First-principles data

CoNiInSb in #31 by PBEsol+DMFT -> largest lasting moment of a d shell in the paramagnet 0.210 μB, largest instantaneous moment of a d shell 1.369 μB, mass enhancement of the quasiparticles 1.391
ordered Mo<sub>0.5</sub>W<sub>0.5</sub>TlO<sub>4</sub> in #65 by r2SCAN -> density of states within about 0.4 eV of the Fermi level 0.293 states/eV per atom, energy relative to the Immm order 2.920 meV/atom
ScAl2Ga2N5 in I-4m2, +1% biaxial strain in the (001) plane, other dimensions held by mTASK -> computed smallest direct gap 3.802 eV
TiWO<sub>5</sub> in #38, -3% isotropic strain within the (010) plane by SevenNet-l3i5 (machine-learned potential) -> volume 12.8 Å³/atom
Sc<sub>4</sub>PdCo<sub>3</sub> in #166 by SG4 -> volume 15.4 Å³/atom
TaWCN in #156 by r2SCAN -> density 14.97 g/cm³, mean distance to the nearest neighbour 2.160 Å, lattice constant a 3.056 Å, lattice constant c 10.72 Å, mean distance from the Ta site to its 6 nearest neighbours 2.206 Å
Ni<sub>4</sub>Cu<sub>5</sub>Sn<sub>3</sub> in #156, +0.5% isotropic strain within the (11-20) plane by PBEsol -> density of states within about 0.4 eV of the Fermi level 0.469 states/eV per atom, energy relative to the unstrained cell 0.478 meV/atom, mean in-plane stress, positive in tension 1.168 GPa
C<sub>27</sub>H<sub>22</sub>N<sub>2</sub>O in #2, under an applied pressure of 1 GPa by PET-MAD-S 1.6+D3(BJ) (machine-learned potential) -> volume 8.3 Å³/atom; vs lab value: C27H22N2O (P-1) at ambient pressure: volume 9.21 Å³/atom (110 K, diffraction)
AlWTiHf<sub>2</sub>N<sub>5</sub> in #44, uniaxial strain ∥ [010]: -1% by PBEsol -> computed band gap 0.00 eV
C<sub>6</sub>H<sub>2</sub>B<sub>2</sub>Cl<sub>2</sub>O<sub>4</sub> in #2 by r²SCAN+D3(BJ) -> volume 12.8 Å³/atom; vs lab value: volume 13.04 Å³/atom (100 K, diffraction)
CBrAs in #160, under biaxial strain of -1.5% in the (0001) plane, other dimensions fixed by TASK -> hole mass (harmonic mean over directions) 1.526 m_e
SrPb<sub>2</sub>Se<sub>3</sub> in #71 by PBEsol -> energy of formation -1.04 eV/atom